DFT results

crystal & symmetry & case & experiment & functional & result \\
\hline
beta-BiI & C2/m & +1% biaxial strain in the (100) plane, other dimensions held & unstrained BiI (C2/m): band gap = 0.09 eV (ARPES) & HSE06@PBE & calculated smallest direct gap 1.038 eV \\
2H-stannic sulfide & P3̄m1, no. 164 & - & band gap = 2.29 eV (300 K, piezoreflectance) & PBE+D3(BJ)+SOC & calculated band gap 1.23 eV \\